| crystal | symmetry | system | method | remark | result | observed |
|---|---|---|---|---|---|---|
| BiIr2NbS8 | Pmn21, no. 31 | sheet, number of layers: 2 | r²SCAN+D3(BJ)-ATM | doubtful | ionization potential (IP) 5.86 eV | - |
| rhenium | P63/mmc, no. 194 | neutral Re self-interstitial, 36-atom supercell, elemental reference states | LDA | doubtful: it includes the strain energy of another functional's geometry | formation enthalpy 6.78 eV | - |
| HfZr2N2 | P2/m, no. 10 | - | rSCAN | doubtful: it includes the strain energy of another functional's geometry | ΔE_mix vs. R-3m Hf3N2 and R-3m Zr3N2 -1.916 meV per atom | - |
| GeC7 | P-43m, no. 215 | - | LDA | - | lattice parameter a 3.820 Å | - |
| In4GaAlN6 | Cm, no. 8 | - | PBEsol+D3(BJ) | doubtful: it includes the strain energy of another functional's geometry | formation energy from the elements -0.38 eV per atom | - |
| HfMoN2O2 | C2/m | (110) surface, 11.2 Å film | r2SCAN | - | average nearest-neighbor distance ⟨dNN⟩ 1.863 Å; slab thickness between the outermost nuclei 10.46 Å; minimum atomic pair distance r_min 1.701 Å | - |
| δ-GaSe | P63mc | sheet, 1 layer | PBE+D3(BJ) | - | ionization potential (IP) 5.86 eV | GaSe (P-6m2): ionisation energy 5.4 eV (ultraviolet photoemission in ultrahigh vacuum) |
| wurtzite aluminum phosphide | P63mc, no. 186 | O-for-P substitution, 1 out of 18 | PBEsol | doubtful | total spin moment ms of the cell 0.248 Bohr magnetons; maximum atom-resolved spin moment 0.009 Bohr magnetons | - |
| SrCdF4 | R-3m, no. 166 | Sc-for-Sr substitution, 1 out of 4 | PBEsol | - | substitution energy 0.66 eV | - |
| (111)-oriented chromium surface | Im-3m, no. 229 | slab thickness = 4.9 Å | WC | - | vacuum work function 4.19 eV | Cr (Im-3m): work function 4.5 eV (in vacuum) |
| Ta2NbN3 | P3, no. 143 | - | r2SCAN | - | electronic DOS in a window of about ±0.4 eV centered on the Fermi energy 0.101 states/eV per atom | - |
| CaH2GeO4 | I-42d, no. 122 | - | LAK | - | electron effective mass 0.42 m0 | - |
| SbGa2P2As | Imm2, no. 44 | - | PBE | - | volume 23.8 Å^3/atom | - |
| YAl3N4 | Cm | - | PET-OMAD-S (machine-learned potential) | - | volume 12.2 Å^3/atom | - |
| (11-20)-oriented trigonal dititanium carbide surface | R-3m, no. 166 | slab thickness = 6.2 Å | PET-MAD-S 1.6 (machine-learned potential) | - | specific surface energy 3.18 J/m² | - |
| (110)-oriented bcc tantalum surface | - | slab thickness = 13.9 Å | MS2 | - | electronic DOS in a window of about ±0.2 eV centered on the Fermi energy 1.263 states/eV per atom | - |
| Ga4AlN4P | R3m | neutral N vacancy (site 2 of 4), 30-atom cell | PBEsol | - | mean radial displacement of the defect's first coordination shell (positive outward) -0.089 Å; maximum displacement of a host atom from its unrelaxed position 0.150 Å | - |
| HfTiNbN3 | I4mm, no. 107 | neutral Nb on the Ti site, cell size N_atoms = 30 | WC | - | electronic DOS in a window of about ±0.4 eV centered on the Fermi energy 0.349 states/eV per atom | - |
| (100)-oriented ordered ReSi0.5Ge0.5 surface | P21, no. 4 | slab thickness = 14.5 Å | PBEsol | - | specific surface energy 2.16 J/m² | - |
| ScInAl2O6 | R3, no. 146 | Zn-for-Sc substitution, 1 out of 4 | PBE | - | substitution energy 7.05 eV | - |
| antimony telluride | R-3m, no. 166 | sheet, number of layers: 2 | LDA | - | ionization potential (IP) 4.90 eV | - |
| (001)-oriented Ti2NbCN2 surface | Immm, no. 71 | slab thickness = 18.3 Å | PBE | - | specific surface energy 2.40 J/m² | - |
| RuNiGeSi | Pm | - | PBE | - | bulk modulus K 175 GPa | - |
| (11-20)-oriented ordered Mg0.5Zn0.5O surface | P3m1, no. 156 | slab thickness = 9.9 Å | r2SCAN | - | ionization potential (IP) 5.98 eV | - |